Simulation summary

formula	symmetry	system	theory	remark	result	measured
TaRb3Te4	#217	+2.4% biaxial strain in the (001) plane	DD-PBE0	-	computed smallest direct gap 2.592 eV	-
IrZnF6	#148	-	vdW-DF-C09	-	magnetic moment 0.12 μB/atom	-
In2Er2La2O	#139	-	SevenNet-l3i5 (machine-learned potential)	-	bulk modulus 65 GPa	-
Al3PtNb2	#194	-	DFT-PBEsol	-	volume 15.4 Å³/atom	-
Ir5CrSc6	#71	at 3 GPa	PET-OMat-S (machine-learned potential)	-	volume 16.7 Å³/atom	-
SrO2	C2/c	+1.5% shear strain between [010] and [001]	M06-SX	doubtful: the differences between the cells may be largely numerical noise or rounding	electron effective mass 0.89 m_e	-
CaLi	Pm-3m	-	HSE12s+SOC	-	elastic constant C44 11.20 GPa; Poisson's ratio (Hill average) 0.274; longitudinal speed of sound in a polycrystal 4.814 km/s; transverse speed of sound in a polycrystal 2.688 km/s; elastic Debye temperature 278.4 K	-
2H-barium nickel trioxide	#194	+1% biaxial strain in the (11-20) plane	DFT-HSE06	doubtful: the result may have an error that comes from the set-up or the analysis	electron effective mass 1.37 m_e	-
Sn2PbCaTe4	#74	Imma order with 62% unlike pairs	PET-OMAD-S (machine-learned potential)	-	bulk modulus 41 GPa	-
Ti2InYO7	#74	-	DFT-HSE06	-	volume 11.4 Å³/atom	-
Mg3Cd5Se6Te2	#160	-	DFT-r2SCAN	-	density 4.808 g/cm³; mean distance to the nearest neighbour 2.653 Å; lattice constant a 4.366 Å; lattice constant c 85.60 Å; mean distance from the Mg site to its 4 nearest neighbours 2.633 Å	-
C4H4N2O3	#2	at 6 GPa	CHGNet 0.3.0+D3(BJ) (machine-learned potential)	-	volume 7.3 Å³/atom	C4H4N2O3 (P-1) at ambient pressure: volume = 9.08 Å³/atom (150 K, diffraction)